DFT results

Within rVV10, rhombohedral CS14 in R-3m is found to have an atomic volume of 25 Å3/atom. In experiments on it, the volume is 25.30 Å³/atom (diffraction). Within DFT (PBEsol), trigonal Lu2S2Te in P-3m1 is found to have an atomic volume of 24 Å3/atom.